Simulation summary

crystal, symmetry, theory, theoretical band gap [eV], experimental value
lead selenate (PbSeO4), No. 15, HSE06@PBE, 4.67, "PbSeO4 (P21/c): band gap = 4.3 eV (powder, diffuse reflectance)"
Y3Ga2ScN6, No. 8, DFT (PBEsol), 1.74, -